formula, symmetry, system, experiment, functional, remark, result
CdZn₃S₂Se₂, "Cm, no. 8", "(010) slab, 5.9 Å film", -, hybrid DFT (HSE06), -, mean nearest-neighbour (NN) spacing 2.352 Å; distance between the top and bottom atomic planes of the slab 4.369 Å; minimum distance between any two atoms 2.258 Å
AgCuHgSiS4, I-4, "(100) surface, 5.5 Å film", -, DFT (LDA), -, calculated E_gap 1.1 eV
Bi₃Sb₃Se₄S₂Te₃, "P1, no. 1", -, -, rev-vdW-DF2, -, V/N 29 Å^3/atom
Mo₃VSe₆Te₂, "Cm, no. 8", -, -, r2SCAN+D3(BJ), -, unit-cell parameter a 6.728 Å; unit cell dimension b 26.41 Å; length of lattice vector c 3.362 Å
SrFe2OSe2, Pmmn, "P substituting for Se, 1 in 8", -, BEEF-vdW, "not the ground state; doubtful: the moment doesn't fit the electron count, so bands are partly filled on this k-mesh", total magnetic moment per cell 28.67 μ_B; highest spin magnetic moment among all atomic sites 3.355 μ_B
BaMgAg₂V₂O₈, "P3̄, no. 147", "Zr_V, 25% Zr", -, r2SCAN+D3(BJ), -, total magnetic moment per cell 1 μ_B; highest spin magnetic moment among all atomic sites 0.303 μ_B
K₂OsBr₆, "C2/m, no. 12", "(001) slab, 5.9 Å film", -, HSE12, -, ionisation energy 6.5 eV
AuCu, "I4₁/amd, no. 141", "(100) slab, 11.3 Å film", -, DFT (r2SCAN), -, electron work function 4.6 eV
KAuBr6, P-1, "Ba substituting for K, 1 in 4", -, PET-MAD-S 1.6 (machine-learned potential), -, energy of substitution -3.1 eV
MgZn3V2O8, R-3m, -, -, DFT-PBEsol, -, highest spin magnetic moment among all atomic sites 0.961 μ_B; ΔH_mix relative to Mg₂VO₄ (Fd3̄m) and Zn₂VO₄ (Fd3̄m) -4.878 meV per atom
MgHgZn2Te4, I-4, -, -, PET-MAD-S 1.6+D3(BJ) (machine-learned potential), -, G_Hill 17.53 GPa; aggregate Young's modulus Y (VRH) 46.49 GPa; elastic stiffness coefficient c11 59.76 GPa; elastic stiffness coefficient c12 37.76 GPa; elastic stiffness coefficient c13 37.14 GPa; elastic stiffness coefficient c33 56.80 GPa
Ba2CdSb2, Cmc21, "(100) surface, 4.9 Å film", -, DFT (LDA), doubtful: it includes the strain energy of another functional's geometry, γ_surf 0.6 J/m²
thortveitite-type Sc2Ge2O7, C2/m, "(110) surface, 5.1 Å film", -, DFT-PBEsol, -, γ_surf 1.0 J/m²
Ti4CrGa3, I4/mmm, -, -, DFT-PBEsol, without LO-TO splitting, maximum zone-center phonon frequency (no LO-TO splitting) 304 cm⁻¹
Sr2SnO4, P42/ncm, -, "Sr2SnO4 (Cmce): optical gap 4.6 eV (roughly, at an unstated temperature, by optical absorption)", r2SCAN+SOC, -, calculated largest spacing between adjacent energy levels near the Fermi level 3.693 eV; calculated ε(lowest unoccupied) − ε(highest occupied) 3.693 eV
TaMo10, C2/m, "(110) surface, 8.3 Å film", -, hybrid DFT (HSE06), -, calculated E_gap 0.0 eV